DFT results

* wurtzite GaN (P63mc), (10-10) surface, 5.5 Å film: SevenNet-l3i5 (machine-learned potential) surface energy 1.40 J/m2
* Cd<sub>5</sub>HgS<sub>6</sub> (Cm, #8): DFT (r2SCAN) volume 25.6 Å³/atom
* Ca<sub>3</sub>Au (Pnma, #62), (010) slab, 9.7 Å thick film: DFT (PBEsol) computed band gap 0.00 eV
* Zr<sub>3</sub>NbC<sub>4</sub> (R-3m, #166): DFT (PBE) density of states within about 0.4 eV of the Fermi level 0.240 states/eV per atom
* alpha-Si<sub>3</sub>N<sub>4</sub>: MACE-MPA-0+D3(BJ) (machine-learned potential) formation energy -1.28 eV/atom; vs experiment: formation enthalpy = -828.7 kJ/mol (powder, 298.15 K, fluorine combustion calorimetry)
* ZrTiN2 (P4/mmm), (110) surface, 11.0 Å film: DFT (PBEsol) surface energy 1.47 J/m2
* α-Fe: DFT (PBE) density of states within about 0.2 eV of the Fermi level 0.947 states/eV per atom, mean Fermi velocity 4.097 10⁵ m/s, spin polarisation near the Fermi level 46.15 %, largest spin moment on one atom 2.149 μB; vs experiment: ordered moment = 2.175 μB (α, for Fe, 300 K, spin moment)
* 1T-IrTe<sub>2</sub>: LDA+SOC density of states within about 0.2 eV of the Fermi level 0.580 states/eV per atom, mean Fermi velocity 4.920 10⁵ m/s
* Ga2Al2SnO8 (C2/m), Cl substituting for O (site 2 of 4), 6.25% Cl: DFT (PBEsol) computed widest gap near the Fermi level 2.157 eV, computed gap between filled and empty levels 0.000 eV
* ordered CeSi<sub>0.5</sub>Ge<sub>0.5</sub> (Pmn2<sub>1</sub>, #31), (100) slab, 3.9 Å thick film: MACE-MPA-0 (machine-learned potential) surface energy 0.97 J/m2
* rock-salt HfN, O on the N site, 1-in-16 replacement: DFT (PBEsol) density of states within about 0.4 eV of the Fermi level 0.300 states/eV per atom
* rutile TiO2 (P42/mnm), (001) surface, 7.4 Å film: DFT (r2SCAN) ionization energy 5.95 eV; vs experiment: ionisation energy = 7.36 eV (single crystal, (001) face, photoelectron spectroscopy)
* Mg<sub>4</sub>Sn<sub>3</sub>SiN<sub>8</sub> (P3m1, #156): DFT (r2SCAN) energy of mixing from MgSiN2 and MgSnN2 in the P3m1 structure -5.606 meV/atom
* CuO (P6<sub>3</sub>mc, #186), Cl on the O site, 1-in-18 replacement: DFT (PBEsol) lattice constant a 3.114 Å, lattice constant c 5.378 Å, mean distance from the doped site to its 4 nearest neighbours 2.347 Å, change in volume per atom 2.979 %
* NiAs-type CrSb, (10-10) slab, 3.5 Å thick film: DFT (PBE) (remark: doubtful: a reported test of magnetic order or of stability may not show what is said of it) net magnetic moment 1.54 μB/atom
* MnGeO<sub>3</sub> ilmenite, In on the Ge site, 1-in-8 replacement: DFT (PBEsol) substitution energy 0.75 eV